tetragonal CoLi6O4 in P4_2/nmc was studied in GGA-PBE, where its formation energy from the elements equals -1.7 eV/atom. Within GGA-PBEsol, orthorhombic NiFe5 in Cmmm (+0.5% uniaxial strain along [100]) is found to have an electronic density of states near the Fermi level (within about 0.2 eV) of 1.045 states/eV per atom, a spin polarisation in the vicinity of the Fermi level of 14.02 %, a max. atomic spin moment ms of 2.341 μB, a strain energy Es of 0.130 meV atom⁻¹ and a uniaxial stress (tension positive) of 0.570 GPa. trigonal Al3Ga3P5As in P3m1 (+1% biaxial strain in the (0001) plane, other dimensions held) was studied in HSE06@PBE, where its computed minimum direct band gap equals 2.077 eV. wurtzite CdSe (-2.4% biaxial strain in the (0001) plane) was studied in GGA-PBE, where its computed minimum direct band gap equals 0.496 eV. As measured, unstrained CdSe (P63mc) has a band gap of 1.7 eV (300 K). rhombohedral ordered Si0.5Ge0.5 in R3m (-0.5% biaxial strain in the (0001) plane) was studied in r²SCAN, where its frequency of the lowest Γ-point optical mode (negative values denote imaginary frequencies) equals 95.87 1/cm. Within GGA-PBE, TiN is found to have an electronic density of states near the Fermi level (within about 0.2 eV) of 0.426 states/eV per atom, a Fermi-surface average of vF of 7.005 10⁵ m/s, a Voigt–Reuss–Hill shear modulus of 185.1 GPa, a VRH Young's modulus of 454.1 GPa, an elastic stiffness constant C11 of 577.1 GPa and an elastic stiffness constant C12 of 127.3 GPa. In the lab, it shows a shear modulus of 192 GPa (cubic), a Young's modulus of 440 GPa, a C11 of 625 GPa (cubic) and a C12 of 171 GPa (cubic). Within DFT-LDA, PbZnSeTe in R3m (remark: without LO-TO splitting) is found to have a highest optical phonon frequency at Γ of 199 1/cm. Pd3Fe in Pmmn was studied in GGA-PBE, where its electronic density of states near the Fermi level (within about 0.2 eV) equals 0.659 states/eV per atom, its spin polarisation in the vicinity of the Fermi level equals -50.15 %, its max. atomic spin moment ms equals 3.255 μB and its energy relative to the Pm-3m phase equals 3.32 meV atom⁻¹. Experiment gives Pd3Fe (Pm-3m) an ordered moment of 3 μB (for Fe, neutron diffraction). FeAs2 in Pnnm was studied in DFT-LDA, where its calculated density equals 7.881 g/cm3, its mean nearest-neighbor separation equals 2.314 Å, its unit-cell parameter a equals 5.219 Å, its b-axis length equals 5.874 Å, its cell length c equals 2.827 Å and its average distance from the Fe site to its 6 nearest neighbors equals 2.330 Å. Experiment gives it a density of 7.477 g/cm³ (orthorhombic, 300 K) and a = 5.268, b = 5.963, c = 2.901 Å (diffraction, on the paper's own axes). Within SevenNet-0 (machine-learned potential), cubic FeNaCs2F6 in Fm-3m (-3% biaxial strain in the (001) plane) is found to have a strain energy Es of 5.187 meV atom⁻¹ and a half-trace of the in-plane stress tensor (compression negative) of -1.609 GPa. Within WC, L10 CuNi (remark: without LO-TO splitting) is found to have a highest optical phonon frequency at Γ of 309 1/cm. tetragonal GaPO4 in I-4 was studied in GGA-PBE, where its formation energy from the elements equals -2.1 eV/atom. In the lab, GaPO4 (trigonal, P3121) shows a formation enthalpy of -1413 kJ/mol.